First-principles data

Q: What does DFT-LDA give for a sheet of Ga4Se3S (Cm) (2 layers)?
A: The directional harmonic mean hole mass ⟨1/mh*⟩⁻¹ is 2.504 m_e.

Task: estimate the r²SCAN result for a neutral N interstitial in Sc6Ga2O (Fm-3m) (36-atom cell).
Answer: density of electronic states g(E) within roughly 0.4 eV on either side of the Fermi level 0.867 states/eV per atom

Task: estimate the PBEsol+DMFT result for the (010) facet of titanium iron silicide TiFeSi (Pnma) (3.9 Å film).
Answer: long-time d-shell moment in the paramagnet (maximum over sites) 0.437 μB, instantaneous d-shell moment (maximum over sites) 1.798 μB and quasi-particle mass in units of the bare band mass 1.424

Task: estimate the GGA-PBEsol result for a slab model of the (101) surface of Pd-Ag-Cu compound Pd₂AgCu₃ (about 8 Å thick ({310} on the underlying cubic axes), with Au for the outermost Cu).
Answer: density of electronic states g(E) within roughly 0.2 eV on either side of the Fermi level 0.368 states/eV per atom

Q: What does PBE0 give for neutral S_Ge in CuCrGeS₄ (C2/m) (28-atom cell)?
A: The calculated widest DOS gap near the Fermi level EF is 1.591 eV, the calculated energy gap between occupied and unoccupied states is 1.591 eV, the cell spin magnetic moment is 0.000 μB and the maximum atom-resolved spin moment is 2.923 μB.

Task: estimate the HISS result for PrOI (Cmme).
Answer: maximum atom-resolved spin moment 1.913 μB

Q: What does r2SCAN+rVV10 give for the (100) facet of copper manganese bismuth selenide CuMnBiSe₃ (P2₁/m) (15.1 Å film) (remark: not the ground state)?
A: The IP is 4.44 eV.

Q: What does r2SCAN+SOC give for neutral Nᵢ in Pd-Ag-Bi compound Pd₆AgBi (P4/mmm) (32-atom cell, from the pure elements) (remark: doubtful: it includes the strain energy of another functional's geometry)?
A: The formation enthalpy is 2.28 eV.

Q: What does PBEsol+DMFT give for the Co-Ni-Ru-Cu compound CoNiRu₂Cu₃ (Imm2)?
A: The calculated band gap is 0.00 eV.

Q: What does PET-OMat-S+D3(BJ) (machine-learned potential) give for neutral V_Te in wurtzite CdTe (36-atom cell, Te-rich)?
A: The formation enthalpy is 2.45 eV.

Q: What does DD-r2SCANH give for Ir_Mo in barium molybdenum oxide BaMoO₄ (C2/c) (1 in 4) (remark: doubtful)?
A: The calculated widest DOS gap near the Fermi level EF is 3.160 eV.
In the lab, undoped BaMoO4 (scheelite, I41/a) shows an optical gap of 4.5 eV (powder, ball-milled 5 h at 500 rpm, crystallite size 24 nm, UV-Vis absorption).

Task: estimate the PET-OMat-S (machine-learned potential) result for VS (Pnma).
Answer: volume per atom 13.6 Å^3/atom
In the lab, VS (Pnma) shows a volume of 14.11 Å³/atom (diffraction).

Task: estimate the r²SCAN result for the (010) facet of scandium zirconium nitride Sc₅ZrN₆ (C2/m) (14.3 Å film).
Answer: work function φ 2.14 eV

Q: What does DD-RSH-CAM give for N_O (site 2 of 3) in barium calcium hafnium oxide BaCaHf₂O₆ (Imm2) (1 in 18)?
A: The calculated energy gap between occupied and unoccupied states is 3.558 eV, the cell spin magnetic moment is 1 μB and the maximum atom-resolved spin moment is 0.577 μB.

Q: What does DD-PBE0 give for Te_Br (site 2 of 2) in CaH₂PbO₂Br₂ (Cm) (1 in 8)?
A: The calculated widest DOS gap near the Fermi level EF is 2.260 eV, the calculated energy gap between occupied and unoccupied states is 0.413 eV, the cell spin magnetic moment is 1 μB and the maximum atom-resolved spin moment is 0.546 μB.

Task: estimate the DFT-LDA result for Y substituting for Ti in L12 TiIr3 (Pm-3m) (1 in 8) (remark: doubtful: it includes the strain energy of another functional's geometry).
Answer: ΔE_sub 1.42 eV